Simulation summary

When cubic Ga3Ge in Pm-3m is calculated with DFT-PBE, the atomic volume is 19.2 Å3/atom.
We ran DFT (LDA) on tetragonal BaSrZr2O6 in P4/mmm and found that its atomic volume is 14.1 Å3/atom.
When orthorhombic VNbO4 in Cmmm (biaxially strained by -1% in the (010) plane) is calculated with DFT-PBEsol, the atomic volume is 10.6 Å3/atom.
When trigonal Pb3C2Ge in P3m1 is calculated with DFT (LDA), the atomic volume is 20.5 Å3/atom.
We ran DFT-PBE on orthorhombic Fe2PtNi in Cmmm (under uniaxial strain of -3% in the [001] direction) and found that its atomic volume is 12.6 Å3/atom.
We ran MACE-MPA-0 (machine-learned potential) on rhombohedral AgNiAsBr in R3m (at p = 6 GPa) and found that its atomic volume is 18.9 Å3/atom.
We ran DFT-PBE on Ruddlesden-Popper distrontium titanate in I4/mmm (at p = 10 GPa) and found that its atomic volume is 13.1 Å3/atom. In the lab, Sr2TiO4 (I4/mmm) at ambient pressure shows a volume of 13.58 Å³/atom (diffraction).
We ran DFT-PBE on orthorhombic MnFeCo2Ni4 in Pmm2 (biaxially strained by +0.5% in the (010) plane) and found that its atomic volume is 11.3 Å3/atom.
We ran DFT-PBEsol on monoclinic Ga7AlP3As5 in Pm (biaxially strained by -2% in the (001) plane) and found that its atomic volume is 21.0 Å3/atom.
When monoclinic Ga2Al2As3Bi in Pm (biaxially strained by -1.5% in the (001) plane) is calculated with PET-OMat-S (machine-learned potential), the atomic volume is 25.5 Å3/atom.
When trigonal VTa2NbN4 in P3m1 (at p = 4.5 GPa) is calculated with DFT-PBE, the atomic volume is 12.3 Å3/atom.
We ran DFT-PBE on tetragonal lead(II) titanate in I4/mcm and found that its atomic volume is 12.5 Å3/atom. In experiments on PbTiO3 (P4mm), the volume is 12.63 Å³/atom (diffraction).
When orthorhombic Sc2ZrAs2Se2 in Pmmm (biaxially strained by +2% in the (001) plane) is calculated with PET-OMAD-S (machine-learned potential), the atomic volume is 22.6 Å3/atom.
When tetragonal Li2Au in I4/mcm is calculated with DFT (LDA), the atomic volume is 16.7 Å3/atom.
We ran GFN1-xTB (tight binding) on hexagonal NbTi2MoS8 in P-6m2 and found that its atomic volume is 16.9 Å3/atom.
When monoclinic ordered Ga0.8Al0.2P in Cm (biaxially strained by +1% in the (001) plane) is calculated with SevenNet-0 (machine-learned potential), the atomic volume is 21.1 Å3/atom.
When orthorhombic Fe2Co3PdNi2 in Pmm2 is calculated with DFT-PBE, the atomic volume is 11.7 Å3/atom.
We ran PET-OMAD-S (machine-learned potential) on orthorhombic Hf2AlTiC4 in Pmmm and found that its atomic volume is 11.2 Å3/atom.
We ran optB88-vdW on HfZrSe2Te2 in Pm and found that its atomic volume is 28.9 Å3/atom.
We ran DFT-PBEsol on monoclinic Ge2As2STe4 in Cm and found that its atomic volume is 26.3 Å3/atom.
We ran DFT-PBE on Sr2SbCl in P3m1 and found that its atomic volume is 40.8 Å3/atom.
We ran PET-OMat-S (machine-learned potential) on K2Mg2SbBi in P4mm and found that its atomic volume is 33.7 Å3/atom.
When orthorhombic ScAlTe2H2 in Pmm2 is calculated with PET-OMat-S (machine-learned potential) (remark: doubtful: it relaxed to a cell whose proportions differ from the given one's by over 8%), the atomic volume is 18.0 Å3/atom.
When hexagonal Ta2InC in P63/mmc is calculated with LAK, the atomic volume is 16.0 Å3/atom.
We ran MACE-MPA-0 (machine-learned potential) on tetragonal NaAgSe in I4/mmm and found that its atomic volume is 32.4 Å3/atom.
We ran MACE-MPA-0 (machine-learned potential) on tetragonal HfSnSe4 in P4/mmm (at p = 1 GPa) and found that its atomic volume is 24.2 Å3/atom.
We ran SevenNet-l3i5 (machine-learned potential) on orthorhombic RuIr2NbO8 in Cmm2 (biaxially strained by -1% in the (001) plane) and found that its atomic volume is 11.1 Å3/atom.
We ran DFT-PBEsol on rhombohedral LaYGa2O6 in R32 and found that its atomic volume is 11.3 Å3/atom.
When trigonal ordered Si0.5Ge0.5 in P3m1 (under uniaxial strain of -0.75% in the [0001] direction) is calculated with Tersoff (force field), the atomic volume is 21.2 Å3/atom.
We ran DFT-r2SCAN on hexagonal PdCu3InBi in P-6m2 (at p = 8 GPa) and found that its atomic volume is 15.9 Å3/atom.
When cubic CoNi in Pm-3m is calculated with DFT-PBEsol, the atomic volume is 10.5 Å3/atom.
When KBiNb2O6 in Pmm2 is calculated with DFT-PBE, the atomic volume is 13.7 Å3/atom.